Simulation summary

compound & symmetry & case & functional & remark & result & measured \\
\hline
zirconium(II) bromide (ZrBr2) & - & 2D sheet & DFT (LDA) & - & E_vac − E_CBM 3.88 eV & - \\
Ge2Ni2Sr & I4/mmm, no. 139 & on the lattice of CaNi2Ge2 & DFT-PBE & - & calculated band gap 0.00 eV & unstrained Ge2Ni2Sr (ThCr2Si2 type, I4/mmm): band gap 0 eV (a metal, no gap) \\
Rb2AgMnF6 & Fm-3m & +1.6% uniaxial strain along [111], other dimensions held & vdW-DF-cx & - & magnetic moment per atom 0.40 μB per atom & - \\
BaIn6Zr & P4/mmm, no. 123 & - & DFT (LDA) & doubtful: it includes the strain energy of another functional's geometry & formation energy -0.29 eV/atom & - \\
rocksalt lithium chloride & Fm-3m, no. 225 & +1% biaxial strain in the (001) plane & PET-MAD-S 1.6 (machine-learned potential) & - & V/N 17.0 Å³ per atom & unstrained LiCl (Fm-3m): volume 17.00 Å³/atom (diffraction) \\
CoFeMnNi & Pmmm, no. 47 & on the lattice of FeCoPtNi & DFT-PBEsol & - & DOS near E_F (about ±0.2 eV) 1.622 states/eV per atom; electron spin polarization in an energy window around E_F -17.86 %; maximum site-projected spin moment 2.893 μB & - \\
indium(II) sulfide (InS) & P-6m2, no. 187 & +3% biaxial strain in the (0001) plane & PBE+D3(BJ) & - & V/N 26.9 Å³ per atom & unstrained InS (Pnnm): volume 23.29 Å³/atom (diffraction) \\
Ca3O7PTa & I4mm, no. 107 & - & DFT (LDA) & doubtful: it includes the strain energy of another functional's geometry & formation energy -3.01 eV/atom & - \\